Computed values

| Compound | Space group | System | Functional | Remark | Result | expt. |
|---|---|---|---|---|---|---|
| Na2In2GeS6 | Cc | - | PBE0 | - | calculated band gap Eg 4.13 eV | band gap 3.17 eV (powder, 298 K, UV-vis diffuse reflectance) |
| cubic AuIn2 | Fm-3m, no. 225 | - | r2SCAN+D3 | - | formation energy per atom -0.30 eV per atom | formation enthalpy -18 kcal/mol (298.15 K) |
| perovskite MgNi3C | - | - | B3LYP | - | spin moment per Ni atom 0.10 μB | - |
| Bi2Mo2O9 | P21/c | - | revPBE+D3 | D3 may have made this false; without LO-TO splitting | highest optical phonon frequency at Γ 900 1/cm | - |
| Ba5In4Te4S7 | Imm2 | - | BLYP | - | calculated smallest direct band-gap energy Eg,dir 1.09 eV | band gap 2.13 eV (optical absorption edge) |
| Ir3Ge7-type Mo3Sb7 | - | - | PBE+D3 | - | spin moment per Mo atom 0.00 μB | - |
| L21 Ni2MnGa | - | - | r2SCAN+rVV10 | - | formation energy per atom -0.39 eV per atom | formation enthalpy -119.2 kJ/mol (298 K, direct reaction calorimetry) |
| tetragonal InPS4 | I-4, no. 82 | based on the r2SCAN crystal structure | LC-ωPBE | - | calculated band gap Eg 8.63 eV | band gap 3.44 eV |